Calculated properties

crystal  symmetry  case  theory  remark  result  experimental value
HfPtS$_4$  P2/m, #10  +1.5% isotropic strain within the (100) plane  r2SCAN+D3(BJ)  -  distance from S to its farthest first-shell neighbor 2.549 angstrom; ε$_⊥$ (normal to the (100) plane) -1.290 %  -
Sb$_2$Sc$_2$SeTe$_5$  R3m, #160  -  SevenNet-0+D3(BJ) (machine-learned potential)  -  formation enthalpy -0.75 eV per atom  -
B2 ClRb  -  -  HSE  -  calculated electronic band gap 6.07 eV  ClRb (rocksalt, Fm-3m): band gap 8.2 eV (80 K, direct, Γ15(3/2)-Γ1 interband threshold, optical absorption)
FH$_2$Sc  P4/mmm, #123  -  PW91  -  formation enthalpy -1.57 eV per atom  -
ordered MoSe$_{1.75}$Te$_{0.25}$  Cm, #8  -  GGA-PBEsol  -  volume 21.8 A^3/atom  -
MgTe  P63mc  -  LDA  -  calculated electronic band gap 2.13 eV  MgTe (phase not stated): band gap 3.49 eV
ZrBeSi  P63/mmc  -  GGA-PBEsol  without LO-TO splitting  highest optical phonon frequency at Γ 680 cm-1  -
AsGaIn$_2$Sb$_2$  Imm2, #44  -  GGA-PBEsol  -  elastic-constant Debye temperature T$_D$ 221.8 K  -
Co$_3$OsZr$_2$  R-3m, #166  -  GGA-PBEsol  -  calculated electronic band gap 0.00 eV  -
CsRbTiCl6  F-43m  -  SevenNet-0 (machine-learned potential)  -  formation enthalpy -1.92 eV per atom  -
ordered AlP$_{0.8}$As$_{0.2}$  I-4, #82  -  GFN1-xTB (tight binding)  -  volume 21.4 A^3/atom  -
SnSi3  P3m1  +1.6% uniaxial strain along [11-20]  PBE0  doubtful: it includes the strain energy of another functional's geometry  strain energy per atom -0.330 meV atom⁻¹  -
C$_3$NNb$_4$  Pm-3m, #221  fixed Zr$_4$C$_3$N cell  r²SCAN  doubtful  N(E) within ~0.2 eV of E$_F$ 0.454 states/eV per atom  -
CrZrCN  R3m  -0.5% biaxial strain in the (0001) plane  GGA-PBEsol  not the ground state  net magnetic moment μ 0.53 μ_B/atom  -
BiSb$_3$Te$_6$  -  2D slab, in-plane strain: +2%, biaxial  RPBE+D3  -  ionization energy 4.94 eV  -
WMo₂ReS₈  Pmm2  -0.75% uniaxial strain along [001]  PBE+D3(BJ)  -  N(E) within ~0.4 eV of E$_F$ 0.239 states/eV per atom; strain energy per atom 0.601 meV atom⁻¹; longitudinal stress in uniaxial tension (+) or compression (−) -1.423 GPa  -
AlAsMg$_{10}$  Amm2, #38  uniaxially strained by +2.4% along [010]  GGA-PBE  -  calculated electronic band gap 0.00 eV  -
CFeS$_3$  R-3c, #167  -  GGA-PBE  doubtful: it includes the strain energy of another functional's geometry  formation enthalpy 0.10 eV per atom  -
ordered WS$_{0.25}$Se$_{1.75}$  Cm, #8  uniaxially strained by +1.5% along [100]  PBE+D3(BJ)  -  volume 19.8 A^3/atom  -
MnRuCo2Ge2  P-3m1  -  GGA-PBE  -  net magnetic moment μ 0.84 μ_B/atom  -
NaFeSn2O6  C2/c  spins ferromagnetic  GGA-PBE  -  net magnetic moment μ 0.50 μ_B/atom  -
Co$_3$Mg$_2$O$_5$  I-4m2, #119  -  vdW-DF-cx  -  N(E) within ~0.2 eV of E$_F$ 0.691 states/eV per atom; spin polarization ratio near the Fermi energy -36.31 %; highest spin moment of any atom 2.310 μ_B  -
CLYC (Cl$_6$Cs$_2$LiY)  -  uniaxially strained by -0.8% along [001]  HSE06@PBE  -  calculated lowest direct bandgap 6.545 eV  unstrained Cl6Cs2LiY (Fm-3m): band gap 7.5 eV (estimate from optical spectroscopy)
half-Heusler CoNbSb  F-43m, #216  +1.6% isotropic strain within the (001) plane  r²SCAN  -  volume 17.8 A^3/atom  -